{"compound": "BiNaO6Ti2", "space_group": "Imm2", "system": "cell parameters taken from NaBiHf2O6", "experiment": "Na0.5Bi0.5TiO3 (alloy, R3c): refractive index = 2.346 (film, at 2066 nm, ellipsometry)", "method": "r2SCAN meta-GGA", "lowest optical phonon at the zone centre (negative if imaginary) [cm⁻¹]": -36.09, "mean electronic relative permittivity": 5.246, "long-wavelength refractive index (mean over directions)": 2.290}